DFT results

PBEsol run on TlRbCs2F4 in P2/m, monoclinic finished: volume = 24 Å³/atom
HSE06 run on SnRu6Zr3Ge2 in Immm, orthorhombic finished: volume = 16 Å³/atom
PET-MAD-S 1.6+D3(BJ) (machine-learned potential) run on YInO3 in Pnma finished: volume = 13 Å³/atom; vs experimental value: YInO3 (P63cm): volume 13.86 Å³/atom (diffraction)
TM run on Mg3HgTe4 in Amm2, orthorhombic finished: volume = 34 Å³/atom
PBEsol run on Au4ScZr3 in I4mm, tetragonal finished: volume = 19 Å³/atom
r2SCAN run on Mg3ZnN in Pm-3m finished: volume = 15 Å³/atom
LDA run on MoTiNb2 in C2/m, monoclinic finished: volume = 16 Å³/atom
PET-OMat-S (machine-learned potential) run on Hg5S2Te3 in R3m finished: volume = 33 Å³/atom
SOGGA11 run on AlScN2 in P4/nmm, tetragonal finished: volume = 10 Å³/atom
SevenNet-l3i5 (machine-learned potential) run on NiPt2Fe in P4/mmm, tetragonal finished: volume = 14 Å³/atom
r²SCAN+D3(BJ) run on Nb2TiSnS8 in P-1 finished: volume = 21 Å³/atom
r²SCAN+rVV10 run on GeGaSbSe in P3m1 finished: volume = 27 Å³/atom
WC run on Cs2LiSbBr6 in Fm-3m finished: volume = 34 Å³/atom
MS2 run on Ga2In2AsSb3 in Pm, monoclinic finished: volume = 30 Å³/atom
r²SCAN+D3(BJ)-ATM run on Cs2ScAlTe4 in C2 finished: volume = 42 Å³/atom
optB88-vdW run on copper(I) tetracyanoborate in P-43m, cubic, under uniaxial strain of -1.5% in the [001] direction finished: volume = 16 Å³/atom
LDA run on Zn2Cd6SSe7 in P3m1, trigonal finished: volume = 26 Å³/atom
BEEF-vdW run on WHf2B2 in P4/mbm, tetragonal finished: volume = 13 Å³/atom
BEEF-vdW run on TiSn3S7Te in P3m1, trigonal (remark: doubtful: it relaxed to a cell whose proportions differ from the given one's by over 8%) finished: volume = 26 Å³/atom
LDA run on Ag2CuAl in P2/m finished: volume = 15 Å³/atom
SevenNet-0+D3(BJ) (machine-learned potential) run on PbSnSr6NF in F-43m, cubic finished: volume = 28 Å³/atom
r2SCAN run on AuAgCs3Cl2Br3 in I4mm, tetragonal finished: volume = 37 Å³/atom
r2SCAN run on Ga2In3AgS4Se4 in P-4, tetragonal finished: volume = 26 Å³/atom
N12 run on Nb2H in C2/m finished: volume = 13 Å³/atom
PET-OMAD-S (machine-learned potential) run on Ca2MgPd2 in Immm, +2.4% biaxial strain in the (001) plane finished: volume = 23 Å³/atom
MACE-MPA-0 (machine-learned potential) run on RuAl2 in Fddd, -1% biaxial strain in the (100) plane finished: volume = 14 Å³/atom
PBEsol run on Cs2RbKS2 in P-4m2 finished: volume = 40 Å³/atom
r²SCAN+D3(BJ) run on 1T-titanium ditelluride finished: volume = 27 Å³/atom; vs experimental value: volume 26.76 Å³/atom (diffraction)
PBEsol run on GaLaSe2 in P21, monoclinic, 1 GPa finished: volume = 24 Å³/atom
r²SCAN-L run on γ-magnesium silver antimonide finished: volume = 23 Å³/atom; vs experimental value: MgAgSb (I-4c2): volume 22.27 Å³/atom (diffraction)
r2SCAN run on CsCl-type InPd, biaxially strained by -1% in the (111) plane finished: volume = 17 Å³/atom
rVV10 run on germanium diselenide in I-42d, tetragonal, biaxially strained by +3% in the (110) plane (remark: doubtful: it relaxed to a cell whose proportions differ from the given one's by over 8%) finished: volume = 29 Å³/atom